{"formula": "SrCa3S4", "sg": "P4/mmm", "xc": "PET-OMat-S (machine-learned potential)", "stiffness matrix element C44 [GPa]": 31.06, "VRH Poisson's ratio": 0.225, "isotropic aggregate V_P [km/s]": 6.049, "transverse elastic wave velocity in the polycrystal [km/s]": 3.603, "Debye temperature (elastic) [K]": 408.4}
{"formula": "rhombohedral Li4SrP2", "sg": "R-3m", "xc": "PET-OMat-S (machine-learned potential)", "ΔH_f [eV/atom]": -0.9}
{"formula": "Al6PAs5", "sg": "P3m1", "case": "on the lattice of Ga6PAs5", "xc": "PBEsol+D3(BJ)", "calculated VBM–CBM gap [eV]": 1.5}
{"formula": "TaPd2", "sg": "Immm", "xc": "SevenNet-l3i5 (machine-learned potential)", "atomic volume [Å^3/atom]": 16, "experiment": "volume 15.36 Å³/atom (diffraction)"}
{"formula": "tetragonal ordered Ge0.5Si0.5O2", "sg": "I4_1md", "case": "uniaxially strained by -1% along [110]", "xc": "DFT-PBEsol", "atomic volume [Å^3/atom]": 9}
{"formula": "zinc-blende ZnS", "sg": "F-43m", "case": "+2% biaxial strain in the (110) plane", "xc": "LDA+U", "elastic strain energy [meV atom⁻¹]": 6.816, "avg. in-plane stress (+ = tension) [GPa]": 3.227}
{"formula": "tetragonal HfZnBi", "sg": "I4/mmm", "case": "in the TiZnBi lattice", "xc": "hybrid DFT (HSE06)", "frequency of the lowest Γ-point optical mode (negative values denote imaginary frequencies) [1/cm]": 68.34}
{"formula": "rhombohedral In3AlP3Sb", "sg": "R3m", "xc": "DFT-PBEsol", "atomic volume [Å^3/atom]": 26}